Simulation summary

Compound & Symmetry & System & Theory & Remark & Result & expt. \\
\hline
Cu2KSe2 & I4/mmm & - & BLYP & doubtful: it relaxed to a cell whose proportions differ from the given one's by over 8% & D(E) averaged from about 0.2 eV below to about 0.2 eV above E_F 0.694 states/eV per atom & - \\
LiLaZn4Ge4 & P4mm & at the lattice parameters of LiLaAu4Ge4 & PBEsol & - & D(E) averaged from about 0.2 eV below to about 0.2 eV above E_F 0.219 states/eV per atom & - \\
ordered MnS0.5Te0.5 & R-3m & +2.4% [0001] uniaxial strain & PBE & doubtful & D(E) averaged from about 0.2 eV below to about 0.2 eV above E_F 0.252 states/eV per atom & - \\
RuPt & P-6m2 & ε_biax = +3% in the (11-20) plane & optB88-vdW & - & D(E) averaged from about 0.2 eV below to about 0.2 eV above E_F 1.613 states/eV per atom; average v_F 3.285 10⁵ m/s; strain energy per atom 34.91 meV atom⁻¹; mean in-plane normal stress in the tension-positive convention 12.08 GPa & - \\
PtPdSi2 & Pmc21 & uniaxial ε_[001] = +2%, ε_⊥ = 0 & revTPSS & - & D(E) averaged from about 0.2 eV below to about 0.2 eV above E_F 0.250 states/eV per atom & - \\
Ti3MoSi3Ge & Pmm2 & - & WC & - & D(E) averaged from about 0.2 eV below to about 0.2 eV above E_F 0.589 states/eV per atom & - \\
NaSrGa6 & P4/mmm & - & PBE & - & D(E) averaged from about 0.2 eV below to about 0.2 eV above E_F 0.450 states/eV per atom & - \\
Y2PTe2Se & P-3m1 & - & r²SCAN & - & D(E) averaged from about 0.2 eV below to about 0.2 eV above E_F 1.164 states/eV per atom & - \\
Ni & Fm-3m & - & r²SCAN & - & D(E) averaged from about 0.2 eV below to about 0.2 eV above E_F 1.452 states/eV per atom; average v_F 3.181 10⁵ m/s; degree of spin polarisation around E_F -80.37 %; largest local spin magnetic moment μ_spin 0.762 Bohr magnetons & ordered moment 0.6 μB (for Ni, reduced to saturation at 0 K) \\
CoAu & R-3m & - & AM05 & - & D(E) averaged from about 0.2 eV below to about 0.2 eV above E_F 1.277 states/eV per atom; average v_F 3.068 10⁵ m/s; degree of spin polarisation around E_F -77.73 %; largest local spin magnetic moment μ_spin 1.738 Bohr magnetons & - \\
NbW2Mo2 & Fmm2 & -1.5% biaxial strain in the (001) plane & rSCAN & - & D(E) averaged from about 0.2 eV below to about 0.2 eV above E_F 0.438 states/eV per atom & - \\
Ni3Fe & R-3m & - & LAK & - & D(E) averaged from about 0.2 eV below to about 0.2 eV above E_F 0.786 states/eV per atom; average v_F 3.995 10⁵ m/s; degree of spin polarisation around E_F -68.83 %; largest local spin magnetic moment μ_spin 2.865 Bohr magnetons & Ni3Fe (Pm-3m): ordered moment 2.97 μB (for Fe, neutron diffraction) \\
TiNiSi2 & P4/mmm & - & PBE & - & D(E) averaged from about 0.2 eV below to about 0.2 eV above E_F 0.478 states/eV per atom; average v_F 4.166 10⁵ m/s; isotropic shear modulus μ (Hill approximation) 44.34 GPa; Young's modulus E in the Hill approximation 121.5 GPa; C11 193.1 GPa; C12 161.9 GPa & - \\
Fe3Co & Pm-3m & on the lattice of Fe3Pt & PBEsol & - & D(E) averaged from about 0.2 eV below to about 0.2 eV above E_F 1.331 states/eV per atom; average v_F 2.460 10⁵ m/s; degree of spin polarisation around E_F -74.04 %; largest local spin magnetic moment μ_spin 2.641 Bohr magnetons; ħω_p (directional average) 5.606 eV & - \\
CuO & P42/mmc & uniaxial ε_[001] = +2.4%, ε_⊥ = 0 & PBEsol & - & D(E) averaged from about 0.2 eV below to about 0.2 eV above E_F 0.566 states/eV per atom; average v_F 2.935 10⁵ m/s & - \\
W3Re & Immm & +1.5% uniaxial strain along [001] & LDA & - & D(E) averaged from about 0.2 eV below to about 0.2 eV above E_F 0.652 states/eV per atom; average v_F 6.197 10⁵ m/s & - \\